[r²SCAN] LiFeF4 (C2): E_f = -2.79 eV atom⁻¹
[r²SCAN] ZrIrGa2 (Cmcm), no spin: E_f = -0.77 eV atom⁻¹
[r2SCAN+U] BaCoAlO4 (Pm): E_f = -2.54 eV atom⁻¹
[r²SCAN] alpha-Zr(HPO3)2: E_f = -2.31 eV atom⁻¹
[r2SCAN+rVV10] NiSO4 (Cmcm): E_f = -1.46 eV atom⁻¹ [lab value: formation enthalpy = -1.54 eV/atom]
[r2SCAN+U] Mn2F5 (P-1): E_f = -2.86 eV atom⁻¹
[PBE] TlCuThSe3 (Cmcm): E_f = -1.08 eV atom⁻¹
[r²SCAN] CsIO3 (Pmn21): E_f = -1.02 eV atom⁻¹ [lab value: CsIO3 (phase not stated): formation enthalpy = -525.9 kJ/mol (298 K)]
[r2SCAN+rVV10] CuGaI4 (P-42c): E_f = -0.44 eV atom⁻¹
[PBE] Zn3Be2O5 (P21): E_f = -1.91 eV atom⁻¹
[r2SCAN+rVV10] Mn2CrF6 (P21/c): E_f = -2.83 eV atom⁻¹
[r2SCAN+rVV10] AgHgI3 (Cc): E_f = -0.29 eV atom⁻¹
[PBE] LiTaW3B5 (P-1): E_f = -0.43 eV atom⁻¹
[r2SCAN+U] LiMnO2 (Imma): E_f = -2.11 eV atom⁻¹ [lab value: LiMnO2 (Pmmn): formation enthalpy = -839.4 kJ/mol (powder, 300 K)]
[r²SCAN] EuSi2O2N2 (Cmc21): E_f = -2.23 eV atom⁻¹
[r2SCAN+rVV10] CuF2 (Pmmn): E_f = -1.78 eV atom⁻¹ [lab value: CuF2 (P21/c): formation enthalpy = -531 kJ/mol (298 K)]